crystal; symmetry; system; functional; atomic volume [A^3/atom]; experiment
Th3N4; R-3m, #166; -; PET-OMat-S (machine-learned potential); 17.1; volume 16.94 Å³/atom (diffraction)
BaSr2BPO3; P63mc, #186; -; r²SCAN+D3(BJ); 19.7; -
ordered Si0.5Ge0.5; R3m, #160; -; r2SCAN; 21.3; -
Ta5Mo; P4/mmm, #123; -; vdW-DF2; 18.8; -
Mg4ZnCd3Ga4; P-43m; -; r2SCAN; 21.3; -
Sr2AuAs; R-3m, #166; -; TPSS; 32.5; -
Fr2PIBr4; I4mm, #107; -; r²SCAN+D3(BJ)-ATM; 41.5; -
Cd2Hg2ZnSe5; Cm, #8; (001) in-plane biaxial strain of -1.5%; PBEsol; 26.8; -